{"compound": "Al₂NP (010) surface", "space_group": "Cm, no. 8", "system": "3.5 Å thick", "method": "HISS", "remark": "doubtful: it includes the strain energy of another functional's geometry", "γ_surf [J/m^2]": 0.76}
{"compound": "PtCaAs (110) surface", "space_group": "Pmc2₁, no. 26", "system": "3.9 Å thick", "method": "vdW-DF2", "calculated band-gap energy [eV]": 0.48, "experiment": "bulk PtCaAs (I41md): band gap = 0 eV (a metal, no gap)"}
{"compound": "CuAgBa₂ (010) surface", "space_group": "P2₁/m, no. 11", "system": "6.9 Å thick", "method": "HSE", "remark": "doubtful: it includes the strain energy of another functional's geometry", "γ_surf [J/m^2]": 0.42}
{"compound": "AlAu (001) surface", "space_group": "P4/nmm, no. 129", "system": "15.8 Å thick", "method": "r²SCAN+D4", "density of states N(E) averaged over approximately E_F ± 0.2 eV [states/eV per atom]": 0.227}
{"compound": "ordered Ga₀.₄Al₀.₆P", "space_group": "C2, no. 5", "system": "Si incorporated on the Al sublattice (site 2 of 2), 1 of 9 replaced", "method": "mBEEF", "remark": "doubtful: it includes the strain energy of another functional's geometry", "substitution energy E_sub [eV]": 2.35}
{"compound": "Hf3STe5", "space_group": "P3m1", "system": "As substituting for Te (site 5 of 5), 1 in 20", "method": "HSE06+D3(BJ)", "remark": "doubtful: it includes the strain energy of another functional's geometry", "substitution energy E_sub [eV]": 1.22}
{"compound": "MoWS₂Te₂", "space_group": "P3̄m1, no. 164", "system": "neutral Te self-interstitial, 48 atoms/cell", "method": "r²SCAN+rVV10", "maximum atomic displacement in the host lattice [angstrom]": 0.837}
{"compound": "RhSr₂", "system": "(111) surface slab, ≈8 Å thick, Sr → Na substitution at the outermost Sr sites", "method": "HSE06+BSE", "ground-state direct-exciton binding energy [eV]": 0.283}
{"compound": "La2Mn2CGe2", "space_group": "C2/m", "system": "(010) surface, 4.1 Å film", "method": "r²SCAN", "magnetization M [Bohr magnetons per atom]": 1.21}
{"compound": "Pt₂YMg (110) surface", "space_group": "P4/mmm, no. 123", "system": "7.3 Å thick", "method": "BLYP", "remark": "doubtful", "density of states N(E) averaged over approximately E_F ± 0.2 eV [states/eV per atom]": 0.298}
{"compound": "chalcopyrite SnCdAs₂", "system": "Cu incorporated on the Sn sublattice, 1 of 8 replaced", "method": "r²SCAN", "substitution energy E_sub [eV]": 1.87}
{"compound": "VMgGe", "space_group": "P4/nmm, no. 129", "method": "HSE", "density of states N(E) averaged over approximately E_F ± 0.4 eV [states/eV per atom]": 0.432}
{"compound": "TlHg₂CsTe₂Se₂", "space_group": "C2, no. 5", "method": "GGA-PBEsol", "K_0 [GPa]": 13}
{"compound": "MgBaS₂ (100) surface", "space_group": "Pmmn, no. 59", "system": "12.5 Å thick", "method": "r²SCAN+D4+SOC", "ionisation energy [eV]": 4.96}
{"compound": "Ca₄N₂Se", "space_group": "Cmcm, no. 63", "system": "P incorporated on the Se sublattice, 1 of 4 replaced", "method": "r²SCAN", "lattice parameter a [angstrom]": 3.690, "b lattice parameter [angstrom]": 12.28, "length of lattice vector c [angstrom]": 12.20, "doped-site bond distance d_avg, averaged over the 8 nearest neighbours [angstrom]": 3.010, "change in cell volume per atom [%]": -0.571}
{"compound": "AuPd₄La₂Sb₃", "space_group": "C222, no. 21", "system": "Cu incorporated on the Pd sublattice (site 2 of 3), 1 of 12 replaced", "method": "HSE", "density of states N(E) averaged over approximately E_F ± 0.4 eV [states/eV per atom]": 0.307}
{"compound": "BiBr₃", "space_group": "R3̄, no. 148", "method": "SCAN+rVV10", "calculated band-gap energy [eV]": 2.95}
{"compound": "TiCl₂I", "space_group": "Cmcm, no. 63", "method": "PBEsol+DMFT", "maximum dynamically screened moment of a d shell in the paramagnetic state [Bohr magnetons]": 0.531, "maximum instantaneous local moment of a d shell [Bohr magnetons]": 1.431, "m*/m_band": 1.544}
{"compound": "Mo₂Ti", "space_group": "I4/mmm, no. 139", "system": "Hf incorporated on the Ti sublattice, 1 of 9 replaced", "method": "N12", "density of states N(E) averaged over approximately E_F ± 0.4 eV [states/eV per atom]": 0.892}
{"compound": "Rh₂CuO₄", "space_group": "I4₁/amd, no. 141", "method": "PBEsol+DMFT", "maximum dynamically screened moment of a d shell in the paramagnetic state [Bohr magnetons]": 0.003, "maximum instantaneous local moment of a d shell [Bohr magnetons]": 0.198}
{"compound": "CuMnO₂", "space_group": "I4₁22, no. 98", "method": "HSE", "remark": "doubtful", "calculated band-gap energy [eV]": 0.73}
{"compound": "monoclinic WO3", "space_group": "P21/c", "system": "Lu substituting for W (site 2 of 2), 1 in 8", "method": "TPSS", "remark": "doubtful: the moment doesn't fit the electron count, so bands are partly filled on this k-mesh", "net spin magnetization integrated over the cell [Bohr magnetons]": 2.007, "maximum spin magnetic moment on a single atom [Bohr magnetons]": 0.401}
{"compound": "ζ′-SnAu₅", "system": "Re incorporated on the Au sublattice (next to 10 Au and 2 Sn), 1 of 20 replaced", "method": "MS1", "density of states N(E) averaged over approximately E_F ± 0.4 eV [states/eV per atom]": 0.397}
{"compound": "Ga₂Pb₇", "space_group": "P3̄1m, no. 162", "method": "optB86b-vdW", "calculated band-gap energy [eV]": 0.00}